Calculated properties

- Ni2NCl (P-4m2): DFT-LDA (remark: doubtful) average DOS within approximately ±0.2 eV of the Fermi level 0.518 states/eV per atom
- Zn6P3As (R-3m): PET-OMat-S (machine-learned potential) (remark: without LO-TO splitting) top zone-centre optical mode 288 1/cm
- Sn2GeSiO8 (C2), -3% [100] uniaxial strain: DFT (PBEsol) V/N 15.4 A^3/atom
- TiSi7C8 (P3m1), -3% biaxial strain in the (0001) plane: DFT-LDA length of lattice vector a 2.991 angstrom, unit-cell parameter c 20.55 angstrom, density 3.552 g/cc, nearest-neighbor distance averaged over all atoms 1.849 angstrom, shortest Ti nearest-neighbour distance 1.942 angstrom, longest Ti bond length in the first coordination shell 2.041 angstrom
- 3R-TaS2 (R3m): DFT (r2SCAN) average DOS within approximately ±0.2 eV of the Fermi level 0.709 states/eV per atom, Fermi-surface average of v_F 2.829 10⁵ m/s
- ReSSe (P63mc): DFT (r2SCAN) computed band gap E_g 0.00 eV; vs expt.: ReSSe (alloy, P-1): optical gap = 1.39 eV (exciton peak in optical absorption)
- InAlB2N4 (P3m1), constrained to the GaAlB2N4 lattice: DFT-LDA average DOS within approximately ±0.2 eV of the Fermi level 0.260 states/eV per atom
- lithium cobalt phosphide (LiCo6P4) (P-6m2), -2% isotropic strain within the (11-20) plane: DFT (PBE) (remark: doubtful) energy relative to the unstrained structure 10.84 meV per atom